r2SCAN0 run on Al7P2As3N2 [R3m] finished: computed band gap = 1.15 eV
TASK run on SnTiBa2S6 [R-3] (remark: doubtful) finished: hole mass (harmonic mean over directions) = 0.582 m_e
hybrid DFT (HSE06) run on Y6C3Se2S [C2/m], 4.5 GPa (remark: doubtful) finished: computed smallest direct gap = 0.687 eV
DFT (LDA) run on In2Al2PSb2As [C2] finished: hole mass (harmonic mean over directions) = 0.138 m_e
optB86b-vdW run on Bi2SnIn2 [C2/m], (100)-plane biaxial strain: +1%, cell clamped out of plane finished: computed band gap = 0.00 eV
r2SCAN+SOC run on NiAs-type SnIr finished: volume = 19.5 Å³ per atom [experiment: volume = 19.05 Å³/atom (diffraction)]
DFT (LDA) run on Fe3Ni2Co [C2/m] (remark: doubtful: it includes the strain energy of another functional's geometry) finished: energy of formation = 0.02 eV per atom
DFT-PBEsol run on Mn2CaP2 [P-3m1], +1.5% uniaxial strain parallel to [0001] finished: volume = 16.2 Å³ per atom
hybrid DFT (HSE06) run on AlLaTe2 [Pm], -3.6% strain along the [001] axis, no transverse cell relaxation (remark: without LO-TO splitting) finished: top optical phonon = 305 cm⁻¹
DFT (r2SCAN) run on AlCaSr2N3 [P4/mmm] finished: energy of formation = -0.81 eV per atom
HSE06+D3(BJ) run on 4H-SnS2 finished: computed band gap = 2.17 eV [experiment: band gap = 2.22 eV (4-layer polytype, optical absorption)]
DFT (r2SCAN) run on Ru3WTaTi [P3m1] finished: density = 13.19 g/cm³, mean distance to the nearest neighbour = 2.630 Å, lattice constant a = 4.367 Å, lattice constant c = 5.456 Å, mean distance from the W site to its 14 nearest neighbours = 2.869 Å
DFT (r2SCAN) run on KHBr2 [R-3m], -1.2% uniaxial strain parallel to [1-100] finished: lowest optical phonon at the zone centre (negative if imaginary) = 54.58 cm⁻¹
DFT (r2SCAN) run on Ti2PdSi2 [P4/mbm] finished: density of states within about 0.2 eV of the Fermi level = 0.476 states/eV per atom
GAM run on RbO [Cmce] finished: mean electronic relative permittivity = 2.750, long-wavelength refractive index (mean over directions) = 1.658
r2SCAN+SOC run on BiAg3S4 [I-42m] (remark: doubtful: it includes the strain energy of another functional's geometry) finished: energy of formation = -0.07 eV per atom
DFT (r2SCAN) run on orthorhombic V2O5 [Pmmn] (remark: doubtful) finished: lattice constant c = 4.373 Å, shortest distance from V to its first shell of neighbours = 1.573 Å [experiment: a = 3.545, b = 11.498, c = 4.345 Å (diffraction, on the paper's own axes)]
SCAN run on AlLa3S [Pm-3m] finished: density of states within about 0.2 eV of the Fermi level = 0.547 states/eV per atom
MS0 run on Sr2Bi2O2Te3 [C2/m] (remark: doubtful) finished: hole mass (harmonic mean over directions) = 0.257 m_e
DFT (r2SCAN) run on SnCuZr [P63mc] finished: lattice constant a = 4.454 Å, lattice constant c = 6.557 Å, density = 8.062 g/cm³, mean distance to the nearest neighbour = 2.691 Å
PET-MAD-S 1.6 (machine-learned potential) run on Pb2SiGe3 [Cm], with the lattice vectors of Sn2SiGe3 finished: lowest optical phonon at the zone centre (negative if imaginary) = 35.98 cm⁻¹
DFT-PBEsol run on Au4Hf [I4/m], +0.5% uniaxial strain parallel to [001] finished: lowest optical phonon at the zone centre (negative if imaginary) = 78.74 cm⁻¹
TM run on Cd2Mg2Ca [I4/mmm] finished: volume = 24.9 Å³ per atom
DFT-PBEsol run on Ga2ZnMgSr [I-4m2], (110) in-plane biaxial strain of -0.75% finished: lowest optical phonon at the zone centre (negative if imaginary) = 90.45 cm⁻¹